How well do first-principles methods describe T2-Mo5SiB2?

### C13
| source | value | notes |
|---|---|---|
| r2SCAN meta-GGA | 199 GPa | calculated |
| experiment | 197 GPa | single crystal |

### Volume
| source | value | notes |
|---|---|---|
| GGA-PBE | 12.7 Å³/atom | calculated |
| r2SCAN meta-GGA | 12.57 Å³/atom | calculated |
| SevenNet-l3i5 (machine-learned potential) | 12.77 Å³/atom | calculated |
| PET-MAD-S 1.6 (machine-learned potential) | 12.62 Å³/atom | calculated |
| MACE-MPA-0 (machine-learned potential) | 12.58 Å³/atom | calculated |
| r²SCAN+rVV10 | 12.5 Å³/atom | calculated |
| DFT-LDA | 12.18 Å³/atom | calculated |
| PET-OMat-S (machine-learned potential) | 12.69 Å³/atom | calculated |
| GGA-PBEsol | 12.39 Å³/atom | calculated |
| PET-OMAD-S (machine-learned potential) | 12.39 Å³/atom | calculated |
| experiment | 12.47 Å³/atom | diffraction |
| experiment | 12.46 Å³/atom | diffraction |

### C33
| source | value | notes |
|---|---|---|
| r2SCAN meta-GGA | 422 GPa | calculated |
| experiment | 415 GPa | single crystal |